MS-B86bl run on ordered Co2Ge0.5Si0.5 in P4/mmm, no. 123, constrained to the Pt4GeSi lattice finished: magnetization M = 0.84 Bohr magnetons per atom
HSE06 hybrid DFT run on Fe5PtPdNi3 in Amm2 finished: magnetization M = 1.84 Bohr magnetons per atom
AM05+SOC run on MnFe2Al in I4/mmm finished: magnetization M = 0.00 Bohr magnetons per atom; vs observed: MnFe2Al (Fm-3m): saturation moment per atom 0.33 μB (spontaneous magnetisation)
optB88-vdW run on V2OH2F2 in C2/c, no. 15 finished: magnetization M = 0.57 Bohr magnetons per atom